Simulation summary

When ferroelectric NaNO2 (ε_biax = +0.5% in the (010) plane) is calculated with PBEsol, the calculated minimum direct energy gap is 2.580 eV. As measured, unstrained NaNO2 (Imm2) has an optical gap of 3.22 eV (77 K, optical absorption onset).
When MgHgS2 (P-4m2) is calculated with SevenNet-l3i5 (machine-learned potential), the mean atomic volume is 25.0 Å^3/atom.
When Cu2 In1 Sn1 (P-6m2, No. 187) is calculated with r2SCAN, the mean atomic volume is 18.4 Å^3/atom.
When B3 BeTe is calculated with PBEsol, the GH is 41.23 GPa, the Young's modulus (Voigt–Reuss–Hill average) is 100.9 GPa, the stiffness matrix element C11 is 101.2 GPa, the stiffness matrix element C12 is 40.55 GPa and the stiffness matrix element C44 is 50.64 GPa. As measured, BeTe (F-43m) has a C11 of 89 GPa (film, Raman frequencies of folded acoustic phonons).
When NbCo2Al (P4/mmm) is calculated with MACE-MPA-0 (machine-learned potential), the lowest zone-center optical phonon frequency (negative if imaginary) is 129.0 1/cm.
We ran r2SCAN on B19 WIr (Pmma, No. 51) and found that its mean atomic volume is 14.9 Å^3/atom. In the lab, it shows a volume of 14.78 Å³/atom (diffraction).
We ran PBEsol on Ba3SrO4 (Pm-3m) and found that its GH is 41.30 GPa, its Young's modulus (Voigt–Reuss–Hill average) is 105.9 GPa, its Γ-point frequency of the computational cell's topmost phonon branch is 218.3 1/cm, its Poisson's ratio νH in the Hill approximation is 0.282, its longitudinal wave speed cL in a polycrystal is 4.799 km/s and its polycrystalline transverse sound velocity is 2.646 km/s.
We ran PBEsol on KH (Fm-3m) and found that its GH is 11.17 GPa, its Young's modulus (Voigt–Reuss–Hill average) is 26.79 GPa, its stiffness matrix element C11 is 32.20 GPa, its stiffness matrix element C12 is 6.17 GPa and its stiffness matrix element C44 is 10.08 GPa.
When B1 In3 P4 (P-43m, No. 215) is calculated with PET-OMAD-S (machine-learned potential), the mean atomic volume is 21.2 Å^3/atom.
We ran PBEsol on B1 Ge1 Li1 S4 (I-4, No. 82) and found that its E_form is -0.64 eV atom⁻¹.
We ran PBEsol on ordered In0.25Al0.75Sb0.5As0.5 (P-4m2, No. 115) and found that its E_form is -0.19 eV atom⁻¹.
When CuAu-I Ga0.5Al0.5As is calculated with PBE+D3(BJ), the mean atomic volume is 23.0 Å^3/atom.
We ran MACE-MPA-0 (machine-learned potential) on K (Im-3m, No. 229) (ε_biax = -1.6% in the (110) plane) and found that its E_strained − E_unstrained is 0.747 meV per atom and its average in-plane stress (tensile positive) is -0.102 GPa.
We ran HSE06 on C2 Si1 Ti1 (P-4m2, No. 115) (ε_biax = -3% in the (110) plane) (remark: doubtful: the step to a band edge, which was taken from another method's bands, may not hold here) and found that its calculated minimum direct energy gap is 0.954 eV.
We ran optB88-vdW on In1 Na2 (I4/mcm, No. 140) and found that its mean atomic volume is 31.7 Å^3/atom.
When 3C-SiC (F-43m, No. 216) is calculated with PBE (remark: without LO-TO splitting), the highest-frequency Γ mode without LO–TO splitting is 798 1/cm. Measurements on it find a highest zone-centre phonon of 797.5 cm⁻¹ (3C (zinc blende), 292 K, FTIR reflectance).